DFT results

We ran SevenNet-l3i5 (machine-learned potential) on Ti2Nb2MoNi in P4mm and found that its polycrystalline shear modulus in the Voigt-Reuss-Hill approximation is 23.90 GPa, its Young's modulus (Voigt–Reuss–Hill average) is 68.24 GPa, its elastic tensor component C<sub>11</sub> is 203.2 GPa, its elastic tensor component C<sub>12</sub> is 144.1 GPa, its elastic tensor component C<sub>13</sub> is 146.0 GPa and its elastic tensor component C<sub>33</sub> is 161.3 GPa.
When WCr<sub>10</sub> in C2/m, #12 is calculated with hybrid DFT (HSE06), the average volume per atom is 11.6 Å³/atom.
When RbLaS2 (rubidium lanthanum sulfide) in R-3m is calculated with DFT-LDA, the hole effective mass (harmonic mean over directions) is 0.762 m0.
When Ca<sub>2</sub>MgSO<sub>6</sub> in Fm-3m, #225 is calculated with DFT (PBEsol), the polycrystalline shear modulus in the Voigt-Reuss-Hill approximation is 102.9 GPa, the Young's modulus (Voigt–Reuss–Hill average) is 254.4 GPa, the elastic tensor component C<sub>11</sub> is 288.8 GPa, the elastic tensor component C<sub>12</sub> is 96.97 GPa and the elastic tensor component C<sub>44</sub> is 107.8 GPa.
We ran TASK on PbMg<sub>2</sub>Cl<sub>6</sub> in P-31m, #162 (remark: doubtful) and found that its hole effective mass (harmonic mean over directions) is 1.129 m0.
When Ge4Se3Te in Pm is calculated with hybrid DFT (HSE06) (remark: doubtful: it includes the strain energy of another functional's geometry), the heat of formation is -0.15 eV/atom.
We ran M05-2X on SrGeF<sub>6</sub> in R-3, #148 and found that its calculated band-gap energy is 12.82 eV.
We ran rev-vdW-DF2 on WSSe in P-3m1, #164 and found that its total energy with respect to the P3m1-ordered phase is -0.058 meV/atom.
We ran HSE12 on ScAu<sub>4</sub>Sn in F-43m, #216 and found that its calculated band-gap energy is 0.00 eV.
We ran mBEEF on Li<sub>4</sub>IrAuIn<sub>2</sub> in P-6m2, #187 (remark: doubtful) and found that its N(E) within ~0.2 eV of E<sub>F</sub> is 0.375 states/eV per atom.
When Mo<sub>4</sub>Cr<sub>3</sub>WMn<sub>4</sub>Mg<sub>4</sub> in P-43m, #215 is calculated with SevenNet-l3i5 (machine-learned potential), the heat of formation is 0.30 eV/atom.
We ran DFT (PBEsol) on Mg<sub>3</sub>Sn<sub>2</sub>Se<sub>2</sub>Te<sub>3</sub> in C2/m, #12 and found that its polycrystalline shear modulus in the Voigt-Reuss-Hill approximation is 27.30 GPa, its Young's modulus (Voigt–Reuss–Hill average) is 69.38 GPa, its VRH Poisson's ratio is 0.271, its polycrystalline longitudinal sound velocity is 3.995 km/s and its shear sound speed (polycrystalline) is 2.240 km/s.
We ran DFT (r2SCAN) on TiO in P-62m (+0.75% biaxial strain in the (0001) plane) and found that its cell length a is 5.015 Å, its unit-cell parameter c is 2.854 Å, its density is 5.117 g/cm^3, its avg. NN distance r<sub>NN</sub> is 2.016 Å, its minimum first-shell distance around Ti is 1.973 Å and its d<sub>max</sub> from Ti to its first coordination shell is 2.102 Å. In the lab, unstrained TiO (P-62m) shows a = 4.994, c = 2.877 Å (single crystal, X-ray diffraction). In the lab, unstrained TiO (cubic, Fm-3m) shows a density of 4.93 g/cm³.
We ran MACE-MPA-0 (machine-learned potential) on TaMoIr<sub>6</sub> in P-6m2, #187 and found that its bulk elastic modulus is 372 GPa.
We ran BEEF-vdW on Sn<sub>2</sub>Cd<sub>3</sub>Hg<sub>3</sub>Se<sub>2</sub>Te<sub>6</sub> in P1, #1 and found that its calculated minimum direct band gap is 0.668 eV.
When As4Te3 in R-3m is calculated with HSE12s, the calculated band-gap energy is 0.00 eV.
When CaSn<sub>2</sub>S<sub>3</sub> in P-3m1, #164 is calculated with SevenNet-0 (machine-learned potential), the average volume per atom is 24.8 Å³/atom.
When C14H12N2O4 in P-1 (-1.6% biaxial strain in the (001) plane) is calculated with rVV10 (remark: doubtful: the cell isn't fully relaxed), the average volume per atom is 9.2 Å³/atom. In the lab, unstrained C14H12N2O4 (P-1) shows a volume of 9.58 Å³/atom (150 K, diffraction).
We ran PET-OMat-S (machine-learned potential) on MnPb<sub>4</sub>S<sub>2</sub>Te<sub>3</sub> in I4mm, #107 and found that its lowest q = 0 optical phonon frequency ν<sub>opt</sub> (minus sign if imaginary) is -57.75 cm-1.
When GaAl<sub>3</sub>P<sub>2</sub>Sb<sub>2</sub> in Amm2, #38 is calculated with r²SCAN+SOC, the average volume per atom is 24.6 Å³/atom.
When Sc2Zn2O5 in P-3m1 is calculated with r²SCAN+rVV10, the heat of formation is -2.76 eV/atom.
We ran HSE06+D3(BJ) on TaMo3SSe7 in Pm (remark: doubtful: it includes the strain energy of another functional's geometry) and found that its heat of formation is -0.80 eV/atom.
When Pd3Se4 in C2/m (-0.5% uniaxial strain along [100]) is calculated with DFT (r2SCAN), the N(E) within ~0.2 eV of E<sub>F</sub> is 0.447 states/eV per atom.
When MgBePb<sub>2</sub>P<sub>4</sub> in I-4, #82 is calculated with DFT (PBEsol), the lowest q = 0 optical phonon frequency ν<sub>opt</sub> (minus sign if imaginary) is 59.18 cm-1.